## L12 LaPb$_3$
DFT-PBEsol results
volume: 29.0 Å^3/atom
experiment: volume 30.16 Å³/atom (diffraction)

## ordered Cd$_{0.25}$Zn$_{0.75}$Te (Cm, monoclinic), (001) in-plane biaxial strain of -0.75%
WC results
volume: 29.9 Å^3/atom

## FeCoPtNi (Pmmm, orthorhombic), (001) in-plane biaxial strain of -1%
DFT-PBE results
volume: 12.3 Å^3/atom

## Ga$_4$SbAs$_2$P (P-42m, tetragonal)
PET-OMAD-S+D3(BJ) (machine-learned potential) results
volume: 22.6 Å^3/atom

## beta-tin(IV) nitride (P6$_3$/m, hexagonal)
PET-OMAD-S (machine-learned potential) results
volume: 16.6 Å^3/atom

## tetragonal yttrium oxyfluoride
DFT-PBEsol results
volume: 13.0 Å^3/atom
experiment: YOF (R-3m): volume 13.10 Å³/atom (diffraction)

## CuZnAs (F-43m), +2% biaxial strain in the (001) plane
PET-MAD-S 1.6 (machine-learned potential) results
volume: 16.6 Å^3/atom

## PdAuAg$_6$ (P4/mmm, tetragonal)
vdW-DF-cx results
volume: 16.7 Å^3/atom

## Lu3Pt2NiBi3 (Imm2)
DFT-PBEsol results
volume: 22.8 Å^3/atom

## Cu2O (Pn-3m), -1.2% biaxial strain in the (001) plane
PBEsol+D3(BJ) results
volume: 12.3 Å^3/atom
experiment: unstrained Cu2O (Pn-3m): volume 12.96 Å³/atom (diffraction)

## SnSi$_2$C$_3$ (P3m1, trigonal)
r²SCAN+rVV10 results
volume: 12.6 Å^3/atom

## bismuth(III) telluride (R-3m, rhombohedral), (0001) in-plane biaxial strain of -0.75%
DFT (LDA) results
volume: 32.9 Å^3/atom
experiment: unstrained Bi2Te3 (R-3m): volume 33.95 Å³/atom (diffraction)

## ScAgBr4 (P2/m)
PET-OMat-S+D3(BJ) (machine-learned potential) results
volume: 28.0 Å^3/atom

## TiS2 (P42/nmc)
DFT (r2SCAN) results
volume: 18.3 Å^3/atom
experiment: TiS2 (C2/m): volume 39.12 Å³/atom (diffraction)

## Sn$_3$Ge$_3$P$_5$N$_3$ (P-6, hexagonal)
DFT-PBEsol results
volume: 19.6 Å^3/atom

## PdPt$_2$Ni (Pmmm, orthorhombic), uniaxially strained by -3.6% along [010]
DFT (LDA) results
remark: doubtful
volume: 13.5 Å^3/atom